Calculated properties

Within DFT-r2SCAN, Rh3LaB2(11-21) surface (P6/mmm) is found to have a surface energy per unit area of 1.59 J/m^2.

The (111) surface of antiperovskite Fe3SnC (Pm-3m) was studied in DFT-r2SCAN, where its surface energy per unit area equals 1.61 J/m^2.

In the lab, TeI (C2/m) shows a density of 5.56 g/cm³ (β, single crystal). β-TeI was studied in r2SCAN+rVV10, where its mass density equals 5.46 g/cc, its decomposition energy (negative if stable) equals 0 meV/atom and its cohesive energy of the solid equals 2.07 eV per atom.

Co4SnSb12 (Im-3) was studied in DFT-r2SCAN, where its net spin moment equals 0.00 μ_B/atom.

orthorhombic Ca2Ge was studied in the RPA on formation and cohesion (on r2SCAN's orbitals), where its formation energy in the random phase approximation equals -0.64 eV per atom and its cohesive energy in the random-phase approximation equals 2.96 eV per atom.

In experiments on InLiS2 (Pna21), the volume is 22.43 Å³/atom (diffraction). Within r2SCAN+rVV10, chalcopyrite InLiS2 (I-42d) is found to have a cell volume per atom of 22.5 Å^3/atom.

Bi2O2Te (I4/mmm) was studied in the RPA on the bulk modulus (on r2SCAN's orbitals), where its B_RPA equals 84.2 GPa.

Within DFT-r2SCAN, CuY2Ge4 (Amm2) is found to have a net spin moment of 0.00 μ_B/atom.

Experiment gives Sb2Se1.5S1.5 (alloy, Pnma) a band gap of 1.33 eV (nanostructure, optical absorption). Within G0W0 with spin-orbit coupling, ordered Sb2Se1.5S1.5 (Pmc21) is found to have a computed band gap Eg of 1.47 eV.

Within diffusion Monte Carlo on cohesion (with LDA's fixed nodes), AlNa3As2 (Ibam) is found to have a cohesive energy E_coh from diffusion quantum Monte Carlo of 2.75 eV per atom.

Li2FeC2O6 (P21/c) was studied in DFT-HSE06, where its cell volume per atom equals 12.9 Å^3/atom.

Experiment gives MgBaF4 (Cmc21) an optical gap of 9.5 eV (absorption onset from transmission and excitation spectra). Within DFT-HSE06, MgBaF4 (Cmc21) is found to have a computed min. direct gap of 9.33 eV.